Relaxed structures from a DFT study of InP (F-43m) with Sc on 6.25% of the In sites (1.2×10²¹ cm⁻³); periodic array of neutral dopants, at the undoped r2SCAN+rVV10 lattice

They can include metastable forms, forms that only their symmetry keeps from distorting, and reference structures, such as a clean host or a free molecule. Many lattices were held, and may come from another functional.

A doped cell (In15ScP16), relaxed in r2SCAN on the undoped crystal's lattice:
{"group": "I-43m", "cell": {"a": 11.771}, "sites": [["In", "6b", 0, 0, 0.5], ["In", "24g", 0.0009, 0.2505, 0.2505], ["P", "8c", 0.1251, 0.1251, 0.1251], ["P", "24g", 0.1245, 0.1245, 0.6256], ["Sc", "2a", 0, 0, 0]]}
